DFT results

r²SCAN run on iron diboride [Pnma, orthorhombic] finished: computed Eg = 0.55 eV
HSE06@PBE run on delta-GaSe [P63mc] finished: computed Eg = 1.51 eV; vs lab value: GaSe (P63mc): band gap 3.5 eV (film, 1 layer, 77 K, scanning tunnelling spectroscopy)
PBE+D3 run on Be3ZnO4 [Amm2, orthorhombic] finished: computed Eg = 3.53 eV
PBE run on MgCd2S3(010) surface [Imm2, orthorhombic], 12.2 Å thick finished: computed Eg = 2.04 eV
LDA run on anatase-type ZrO2 [I41/amd], (110) surface, 7.0 Å film finished: computed Eg = 3.28 eV; vs lab value: bulk ZrO2 (phase not stated): band gap 5.8 eV
HSE06@PBE run on ordered In0.5Ga0.5S [R3m, rhombohedral], sheet, 4 monolayers finished: computed Eg = 1.56 eV
PBEsol run on TaNb2P3(010) surface [Cc, monoclinic], 7.0 Å thick finished: computed Eg = 0.00 eV
PBEsol run on Ba2SrHfTi2O9 [Cmmm, orthorhombic] finished: computed Eg = 2.14 eV
revPBE run on Ta2O5 [Cmmm], (010) surface, 13.0 Å film finished: computed Eg = 1.03 eV; vs lab value: bulk Ta2O5 (phase not stated): band gap 4.2 eV (300 K)
PBE+D3 run on Hg2ZnTe3(010) surface [Imm2, orthorhombic], 20.6 Å thick finished: computed Eg = 0.57 eV
r²SCAN run on Sn [Cmce], (001) surface, 12.9 Å film finished: computed Eg = 0.00 eV; vs lab value: bulk Sn (α (gray tin), Fd-3m): band gap 0.0 eV (zero-gap)
HSE06@PBE run on ordered In0.5Al0.5Sb [P3m1, trigonal] finished: computed Eg = 1.09 eV
RPBE run on CoCu5(001) surface [P2/m, monoclinic], 12.4 Å thick finished: computed Eg = 0.00 eV
PBE0 run on MgGe3O4 [Amm2, orthorhombic] finished: computed Eg = 2.88 eV
LDA run on HfSn2Se6, sheet finished: computed Eg = 0.21 eV
LDA+U run on Bi2NbVO8 [I-4m2, tetragonal] finished: computed Eg = 2.76 eV
PBEsol run on Cd2NF(11-20) surface [R-3m, rhombohedral], 6.9 Å thick finished: computed Eg = 0.00 eV; vs lab value: bulk Cd2NF (alloy, Fm-3m): optical gap 2.48 eV (298 K, UV-vis diffuse reflectance)
r²SCAN+D3(BJ)-ATM run on Cs6InAs3 [P2_1/m, monoclinic] finished: computed Eg = 0.90 eV
PBE+D3 run on ordered Ge0.75Si0.25(11-20) surface [R3m, rhombohedral], 11.8 Å film with H-terminated surfaces finished: computed Eg = 1.04 eV
HSE06 run on Si2CGe [I-42d, tetragonal] finished: computed Eg = 1.11 eV
PBE run on Na2BiSbO4 [C2, monoclinic] finished: computed Eg = 1.20 eV
revTPSS run on 2H-WTe2 [P63/mmc] finished: computed Eg = 0.78 eV; vs lab value: WTe2 (1T', 6-layer polytype): band gap 0.06 eV (quantum spin Hall monolayer on bilayer graphene/6H-SiC, ARPES)
LAK run on GaAlNP(11-20) surface [P3m1, trigonal], 7.0 Å thick finished: computed Eg = 1.72 eV
HSE06@PBE run on HfZrSn2S8 [Pm] finished: computed Eg = 1.92 eV
PBE run on α-anhydrous cadmium sulfate(100) surface, 9.9 Å thick finished: computed Eg = 2.69 eV
PBE0@PBE run on 1T-HfS2 [P-3m1], sheet, 1 layer finished: computed Eg = 2.80 eV; vs lab value: bulk HfS2 (1T octahedral layered, P-3m1): band gap 1.96 eV
LDA run on Au2Ag(010) surface [Immm, orthorhombic], 10.2 Å thick finished: computed Eg = 0.00 eV
HSE06@PBE run on yttrium monoaluminate [R-3c, rhombohedral] finished: computed Eg = 7.03 eV
HSE06@PBE run on ordered Hf0.5Zr0.5O2(110) surface [I4_1/a, tetragonal], 7.1 Å thick finished: computed Eg = 5.58 eV
PBE run on zincblende gallium monoarsenide [F-43m, cubic] finished: computed Eg = 0.15 eV; vs lab value: band gap 1.4 eV (zincblende)
PBEsol+D3 run on InBP2 [P-4m2, tetragonal] (remark: doubtful: the gap is so narrow that the bands may be crossed or inverted) finished: computed Eg = 0.09 eV
PBE+D3(BJ) run on Sn3Si2CGe4(100) surface [Imm2, orthorhombic], 4.0 Å thick finished: computed Eg = 0.43 eV